Computed values

compound, symmetry, functional, result, observed
CsCl-type YAg, -, revPBE, a-axis lattice constant 3.675 Å, "a = 3.62 Å (CsCl type, 298 K)"
Sc5Ge3, "P63/mcm, #193", DFT-r2SCAN, a-axis lattice constant 7.936 Å; c lattice constant 5.902 Å, "a = 7.94, c = 5.88 Å (hexagonal)"
ZrAu2, I4/mmm, revPBE, a-axis lattice constant 3.616 Å; c lattice constant 8.896 Å, "a = 3.544, c = 8.732 Å (MoSi2 type)"
BaAg2SnS4, I222, HSE06+D3, a-axis lattice constant 6.843 Å; b lattice parameter 7.019 Å; c lattice constant 7.930 Å, "a = 6.854, b = 7.127, c = 8.117 Å (diffraction, on the paper's own axes)"
dipotassium sulfate (K2SO4), "Pnma, #62", HSE06+D3, a-axis lattice constant 7.378 Å; b lattice parameter 5.686 Å; c lattice constant 9.950 Å, "a = 7.476, b = 5.763, c = 10.071 Å (diffraction, on the paper's own axes)"
KEuGeS4, P21, DFT-r2SCAN, a-axis lattice constant 6.669 Å; b lattice parameter 6.751 Å; c lattice constant 8.628 Å; unit-cell angle β 107.30 °, -
bismuth copper selenium oxide (BiCuOSe), "P4/nmm, #129", MS2, a-axis lattice constant 3.896 Å; c lattice constant 8.923 Å, "a = 3.927, c = 8.929 Å (ZrCuSiAs type)"
Na3Li(SO4)2·6H2O, "R3c, #161", r2SCAN+D4, a-axis lattice constant 8.333 Å; c lattice constant 29.886 Å, "a = 8.44, c = 30.19 Å"
jadarite (NaLiHSiB3O8), -, DFT-PBEsol, a-axis lattice constant 6.759 Å; b lattice parameter 13.871 Å; c lattice constant 7.704 Å; unit-cell angle β 124.45 °, -
LaPd2As2, I4/mmm, vdW-DF-cx, a-axis lattice constant 4.295 Å; c lattice constant 10.348 Å, -
BaV2O5(SeO3), "Pnma, #62", BLYP, a-axis lattice constant 14.403 Å; b lattice parameter 5.467 Å; c lattice constant 9.609 Å, "a = 13.929, b = 5.379, c = 8.985 Å (296 K, diffraction, on the paper's own axes)"
B1 caesium hydride, -, BLYP, a-axis lattice constant 6.596 Å, "a = 6.39 Å (powder, 300 K)"
Cs2PdSe8, "I41/acd, #142", revPBE, a-axis lattice constant 15.884 Å; c lattice constant 14.247 Å, -
CePt, "Cmcm, #63", LAK, a-axis lattice constant 3.991 Å; b lattice parameter 11.493 Å; c lattice constant 4.544 Å, "a = 3.884, b = 10.845, c = 4.516 Å (diffraction, on the paper's own axes)"
Tl2TeI6, "P21/c, #14", LAK, a-axis lattice constant 8.069 Å; b lattice parameter 8.531 Å; c lattice constant 14.065 Å; unit-cell angle β 124.38 °, "a = 7.765, b = 8.174, c = 13.756 Å (X-ray powder diffraction, on the paper's own axes)"
dithallium trioxide (Tl2O3), "Ia-3, #206", optB88-vdW, a-axis lattice constant 10.730 Å, "a = 10.59 Å (D5_3 (bixbyite type), diffraction)"
matlockite-type strontium chloride fluoride, -, BLYP, a-axis lattice constant 4.217 Å; c lattice constant 7.169 Å, a = 4.126 Å (PbFCl type)
trirutile cobalt(II) tantalate, -, RPBE, a-axis lattice constant 4.847 Å; c lattice constant 9.191 Å, "a = 4.73, c = 9.16 Å (trirutile)"
spessartine (Mn3Al2Si3O12), -, RPBE, a-axis lattice constant 11.840 Å, a = 11.64 Å (garnet)
YCu2, "Imma, #74", BEEF-vdW, a-axis lattice constant 4.344 Å; b lattice parameter 6.880 Å; c lattice constant 7.413 Å, "a = 4.308, b = 6.891, c = 7.303 Å (diffraction, on the paper's own axes)"
CeCo3B2, "P6/mmm, #191", DFT-r2SCAN, a-axis lattice constant 5.124 Å; c lattice constant 2.897 Å, a = 5.058 Å (298 K)
RbBa2P5O15, "Pc, #7", HSEsol, a-axis lattice constant 8.648 Å; b lattice parameter 7.293 Å; c lattice constant 13.853 Å; unit-cell angle β 128.49 °, -
nickelous sulfate (NiSO4), "Cmcm, #63", revTPSS, a-axis lattice constant 5.175 Å; b lattice parameter 7.891 Å; c lattice constant 6.327 Å, "a = 5.155, b = 7.842, c = 6.338 Å (diffraction, on the paper's own axes)"
trigonal tellurium, "P3121, #152", DFT (LDA), a-axis lattice constant 4.275 Å; c lattice constant 5.926 Å, "a = 4.457, c = 5.929 Å (hexagonal (A8), 293 K)"